DFT results

Q: What does DFT-PBEsol give for Sr$_{2}$HfZrO$_{6}$ [#83]?
A: The longitudinal sound speed in the polycrystalline material is 6.665 km/s, the aggregate shear-wave velocity V$_{S}$ is 3.887 km/s and the elastic Debye temperature θ$_{D}$ is 537.4 K.

Task: estimate the vdW-DF-C09 result for $\mathrm{In_{Ga}}$ in V$_{2}$RhGa [#139] (1 in 8).
Answer: D(E) averaged from about 0.4 eV below to about 0.4 eV above E$_{F}$ 0.793 states/eV per atom

Q: What does DFT-HSE06 give for In substituting for Sc in delafossite ScCuO2 [R-3m] (25% In)?
A: The lattice constant a is 3.247 angstrom, the unit-cell edge length c is 17.14 angstrom, the average nearest-neighbor distance at the 6-coordinate dopant site is 2.173 angstrom and the ΔV$_{atom}$/V$_{atom}$ is 2.021 %.

Task: estimate the WC result for Ti$_{2}$V$_{2}$Mn(110) [#139] (8.5 Å film) (remark: doubtful: it includes the strain energy of another functional's geometry).
Answer: surface formation energy 2.47 J/m2

Task: estimate the HSE12s result for the (100) surface of B19 TiPd [Pmma] (11.3 Å film) (remark: doubtful: it includes the strain energy of another functional's geometry).
Answer: surface formation energy 1.85 J/m2

Q: What does DFT-PBEsol give for HgPbGe$_{4}$Se$_{4}$Te$_{2}$ [#8] (remark: doubtful: the cell and its end members may not have kept one structure)?
A: The E$_{mix}$ (ref. PbGe$_{2}$Se$_{2}$Te and HgGe$_{2}$Se$_{2}$Te, both P3m1) is 5.900 meV per atom.

Task: estimate the DFT-r2SCAN result for Ti2W5C3N4 [P3m1].
Answer: lattice constant a 2.894 angstrom and unit-cell edge length c 19.73 angstrom

Task: estimate the MS0 result for $\mathrm{Sb_{Ta}}$ (4-fold site) in Ta$_{5}$Si$_{3}$ [#69] (1 in 20).
Answer: D(E) averaged from about 0.4 eV below to about 0.4 eV above E$_{F}$ 0.397 states/eV per atom

Task: estimate the DFT-r2SCAN result for $\mathrm{Ta_{Ti}}$ in TiMnPtAl [#216] (1 in 8).
Answer: substitutional energy 1.36 eV

Task: estimate the DFT-PBEsol result for a neutral Mg vacancy in MgAuSb [I-4m2] (under -2% of biaxial strain in the (001) plane, 24-atom cell, from the pure elements).
Answer: defect formation energy 0.81 eV

Task: estimate the DFT-r2SCAN result for $\mathrm{P_{Zn}}$ in sphalerite ZnSe (1 in 16).
Answer: total spin magnetic moment of the cell 0.990 Bohr magnetons and maximum local spin moment 0.429 Bohr magnetons

Q: What does DFT-HSE06 give for Al$_{2}$SbBi(110) [#122] (4.4 Å film)?
A: The calculated band gap is 1.82 eV.

Measurements on bulk Ca3N2 (α, anti-bixbyite, Ia-3) find a band gap of 1.55 eV.
Q: What does DFT-r2SCAN give for Ca$_{3}$N$_{2}$(100) [#12] (12.1 Å film)?
A: The calculated band gap is 0.74 eV.

Q: What does HISS give for AgOF [C2/m] (remark: doubtful)?
A: The calculated band gap is 1.18 eV.

Q: What does HISS give for $\mathrm{La_{i}}^{0}$ in La$_{2}$ZnO$_{2}$ [#139] (25-atom cell)?
A: The D(E) averaged from about 0.4 eV below to about 0.4 eV above E$_{F}$ is 0.337 states/eV per atom.

Task: estimate the DFT-r2SCAN result for Ti$_{2}$Mo$_{2}$CN(010) [#44] (8.4 Å film).
Answer: surface formation energy 2.06 J/m2

Task: estimate the DFT-HSE06 result for $\mathrm{v_{Pd}}^{0}$ (site 1 of 3) in PtPd$_{3}$Ni$_{4}$Si$_{8}$ [#6] (32-atom cell).
Answer: D(E) averaged from about 0.4 eV below to about 0.4 eV above E$_{F}$ 0.218 states/eV per atom

Q: What does PET-MAD-S 1.6 (machine-learned potential) give for ZrNb2Mo2 [Cmcm] (remark: without LO-TO splitting)?
A: The highest phonon wavenumber at q = 0 (without LO–TO splitting) is 210 cm-1.

Q: What does DFT-HSE06 give for $\mathrm{Pb_{Al}}$ (site 1 of 7) in Al$_{7}$P$_{5}$Sb$_{2}$ [#8] (1 in 21)?
A: The calculated energy gap between occupied and unoccupied states is 0.000 eV and the maximum local spin moment is 0.111 Bohr magnetons.

When In0.8Al0.2P (P63mc) is measured, the band gap is 1.8 eV (nanostructure, 300 K, broad cathodoluminescence peak assigned to the shell).
Task: estimate the DFT-HSE06 result for ordered In$_{0.8}$Al$_{0.2}$P(100) [#119] (6.1 Å film).
Answer: calculated lowest direct band-gap energy E$_{dir}$ 1.504 eV

Task: estimate the HISS result for AuAlS$_{2}$(110) [#13] (9.4 Å film).
Answer: calculated lowest direct band-gap energy E$_{dir}$ 2.427 eV

Task: estimate the DFT-r2SCAN result for $\mathrm{v_{Li}}^{0}$ in ordered K$_{0.5}$Li$_{0.5}$Br [#63] (32-atom cell, from the pure elements).
Answer: defect formation energy 4.60 eV

Q: What does DFT-r2SCAN give for Pt$_{5}$Al(10$\bar{1}$0) [#189] (8.3 Å film)?
A: The electron work function is 5.34 eV.

Task: estimate the DFT-HSE06 result for Rb$_{2}$GeClBr$_{3}$(100) [#71] (5.2 Å film).
Answer: calculated band gap 2.76 eV

Q: What does HSE06+BSE give for ordered Ga$_{0.2}$Al$_{0.8}$N [#44]?
A: The 589 nm refractive index with excitonic contributions included is 2.233.

Task: estimate the DFT-r2SCAN result for $\mathrm{Si_{Pt}}^{0}$ (site 4 of 4) in TiPt$_{4}$Pd$_{3}$Si$_{8}$ [#6] (32-atom cell, from the pure elements).
Answer: defect formation energy 3.09 eV

Task: estimate the MACE-MPA-0 (machine-learned potential) result for PdNiP [#129].
Answer: wavenumber of the lowest-lying optical phonon at the Brillouin zone centre (negative if imaginary) 67.07 cm-1

Q: What does rMS-RPBEl give for CaLa$_{3}$Pt$_{2}$ [#26]?
A: The D(E) averaged from about 0.4 eV below to about 0.4 eV above E$_{F}$ is 0.939 states/eV per atom.

Task: estimate the DFT-PBEsol result for $\mathrm{Zr_{i}}^{0}$ in vacancy-ordered double perovskite Cs$_{2}$ZrCl$_{6}$ (36-atom cell, from the pure elements).
Answer: defect formation energy 2.18 eV

Q: What does PET-MAD-S 1.6 (machine-learned potential) give for the (0001) surface of Ag3Te [P63/mmc] (9.5 Å film)?
A: The surface formation energy is 0.62 J/m2.

Q: What does DFT-r2SCAN give for $\mathrm{Pt_{Cr}}$ in CrGa$_{2}$AlO$_{6}$ [#146] (1 in 4)?
A: The total spin magnetic moment of the cell is 10 Bohr magnetons and the maximum local spin moment is 2.571 Bohr magnetons.

Q: What does vdW-DF3-opt2 give for Zr$_{2}$Pd$_{4}$ZnAl(10$\bar{1}$0) [#164] (11.1 Å film)?
A: The D(E) averaged from about 0.2 eV below to about 0.2 eV above E$_{F}$ is 0.584 states/eV per atom.